{"formula": "inverse spinel nickel ferrite", "sg": "Imma", "experimental value": "NiFe2O4 (Fd-3m): bulk modulus = 187.7 GPa (polycrystal, 298 K, adiabatic)", "xc": "revPBE", "bulk modulus B [GPa]": 163}
{"formula": "zinc-blende HgSe", "sg": "F-43m", "experimental value": "bulk modulus = 51.6 GPa (zinc blende, high-pressure elastic constant measurement)", "xc": "GGA-PBE", "bulk modulus B [GPa]": 42}
{"formula": "scheelite-type lead tungstate", "sg": "I4_1/a", "experimental value": "bulk modulus = 66 GPa (powder, equation of state fitted to measured pressure-volume data)", "xc": "rVV10", "bulk modulus B [GPa]": 75}
{"formula": "CInZr2 MAX phase", "experimental value": "bulk modulus = 127 GPa (MAX phase)", "xc": "BLYP", "bulk modulus B [GPa]": 107}
{"formula": "cubic hafnium(IV) nitride", "sg": "I-43d", "experimental value": "bulk modulus = 227 GPa (cubic (c-Hf3N4))", "xc": "r²SCAN", "bulk modulus B [GPa]": 229}
{"formula": "orthorhombic europium manganite", "experimental value": "bulk modulus = 185 GPa (orthorhombic, 298 K, Birch-Murnaghan fit, K0' free, high-pressure synchrotron XRD)", "xc": "B3LYP, Reuss's bound, as under hydrostatic pressure", "bulk modulus B [GPa]": 129}
{"formula": "beta-sodium borohydride", "sg": "P4_2/nmc", "experimental value": "bulk modulus = 22.2 GPa (tetragonal)", "xc": "r²SCAN", "bulk modulus B [GPa]": 22}
{"formula": "chromium gallium carbide", "sg": "P6_3/mmc", "experimental value": "bulk modulus = 188 GPa (MAX phase)", "xc": "PBE+D3", "bulk modulus B [GPa]": 186}